Simulation summary

orthorhombic Ga3YSr [Cmcm] | DFT (r2SCAN) | bulk modulus: 58 GPa
Sr2Zn3AlGe4 [P-4m2] | DFT (r2SCAN) | bulk modulus: 64 GPa
tetragonal ZrYGe [P4/nmm] | DFT (r2SCAN) | bulk modulus: 87 GPa
orthorhombic Ga4Sc4La3 [Immm] | DFT (r2SCAN) | bulk modulus: 58 GPa
tetragonal Bi2AuLa [I4/mmm] | r²SCAN+rVV10 | bulk modulus: 67 GPa
cubic K2SeBr6 [Fm-3m] | r²SCAN+rVV10 | bulk modulus: 19 GPa; vs measured: bulk modulus 16.7 GPa (Brillouin scattering / ultrasonics)
MgZnSn [F-43m] | DFT (r2SCAN) | bulk modulus: 57 GPa
BaCuCrSe3 [P21/m] | DFT (r2SCAN) | bulk modulus: 52 GPa
Zr2VIr3 [P63/mmc] | DFT (r2SCAN) | bulk modulus: 239 GPa
tetragonal Fe2DyGe2 [I4/mmm] | DFT (r2SCAN) | bulk modulus: 115 GPa
wurtzite CdTe | r²SCAN+rVV10 | bulk modulus: 42 GPa; vs measured: CdTe (4-coordinated): bulk modulus 42 GPa
triclinic V6CuO15 [P1] | r²SCAN+U | bulk modulus: 62 GPa